monoclinic Sm₂Co₂Si₂B (space group C2/m, No. 12) was studied in r2SCAN, where its volume equals 16.3 Å³ per atom.

orthorhombic Cr₅B₂ (space group Pmmn, No. 59) was studied in r2SCAN, where its volume equals 10.2 Å³ per atom.

rhombohedral Ta₂Nb₆Ge (space group R3̄, No. 148) was studied in r2SCAN, where its volume equals 17.7 Å³ per atom.

orthorhombic Pa₂GaAs (space group Cmcm, No. 63) was studied in r2SCAN, where its volume equals 23.7 Å³ per atom.

trigonal Fe₅Pt (space group P3̄m1, No. 164) was studied in r2SCAN, where its volume equals 12.6 Å³ per atom.

Within r2SCAN, triclinic Sr₂AgF₇ (space group P1̄, No. 2) is found to have a volume of 14.4 Å³ per atom.

TaNbSi2N6 (space group Pmm2) was studied in r2SCAN, where its volume equals 14.1 Å³ per atom.

trigonal CoMo₄S₈ (space group P3m1, No. 156) was studied in PBEsol, where its volume equals 16.8 Å³ per atom.

orthorhombic CaY₂Po₄ (space group Cmcm, No. 63) was studied in r²SCAN+rVV10, where its volume equals 35.5 Å³ per atom.

GaO(CO2)F (space group P63mc) was studied in r²SCAN+rVV10, where its volume equals 12.9 Å³ per atom.

MoCo3Ni3 (space group P21/m) was studied in r2SCAN, where its volume equals 11.2 Å³ per atom.

orthorhombic MgMn₄Ge₃ (space group Cmmm, No. 65) was studied in r2SCAN, where its volume equals 16.6 Å³ per atom.

Within r²SCANh, Na2WO4 (space group Fd-3m) is found to have a volume of 13.3 Å³ per atom. In experiments on it, the volume is 13.59 Å³/atom (298 K, diffraction).

Fe2SeS2 (space group P-1) was studied in r²SCAN+rVV10, where its volume equals 16.7 Å³ per atom.

orthorhombic ZrSi₆ (space group Cmcm, No. 63) was studied in r2SCAN, where its volume equals 19.1 Å³ per atom.

Within PBEsol, hexagonal NiPd₃ (space group P6₃/mmc, No. 194) is found to have a volume of 13.7 Å³ per atom.

Li4Ba2Fe2Al2As5P (space group Pmm2) was studied in r2SCAN, where its volume equals 20.2 Å³ per atom.

trigonal Y₂Zn₂O₅ (space group P3̄m1, No. 164) was studied in r2SCAN, where its volume equals 12.7 Å³ per atom.

Within r²SCAN+rVV10, monoclinic BiSb₂Se₅ (space group C2/m, No. 12) is found to have a volume of 28.2 Å³ per atom.

Within r2SCAN, rhombohedral Y₂In₃N₅ (space group R3m, No. 160) is found to have a volume of 15.4 Å³ per atom.

Within r²SCAN+rVV10, In2MoO6 (space group P2/c) is found to have a volume of 12.2 Å³ per atom.

Within r2SCAN, hexagonal GaSi₃N₅ (space group P6₃/mmc, No. 194) is found to have a volume of 11.4 Å³ per atom.

Na6Cd2O2(O2)3 (space group R3m) was studied in r²SCAN+rVV10, where its volume equals 12.3 Å³ per atom.

Within r2SCAN, MgZr2O5 (space group Cmcm) is found to have a volume of 13.5 Å³ per atom.

orthorhombic NdYSc₂O₆ (space group Ibca, No. 73) was studied in r2SCAN, where its volume equals 13.9 Å³ per atom.

chalcopyrite MgSiN₂ was studied in r2SCAN, where its volume equals 10.5 Å³ per atom.

Within r²SCAN+rVV10, tetragonal La₂PdAg₂Bi₄ (space group P4/mmm, No. 123) is found to have a volume of 27.3 Å³ per atom.

rhombohedral W₄Sb₂Se₁₁ (space group R3, No. 146) was studied in optB86b-vdW, where its volume equals 25.1 Å³ per atom.

monoclinic Cu₂HgRuSe₄ (space group P2₁, No. 4) was studied in r²SCAN+rVV10, where its volume equals 19.7 Å³ per atom.

Within r2SCAN, orthorhombic ReB (space group Cmcm, No. 63) is found to have a volume of 10.0 Å³ per atom.

tetragonal NbVO₅ (space group P4₂/m, No. 84) was studied in r2SCAN, where its volume equals 12.4 Å³ per atom.

hexagonal Mn₂Au₃Sb₃ (space group P6₃cm, No. 185) was studied in r²SCAN+rVV10, where its volume equals 22.7 Å³ per atom.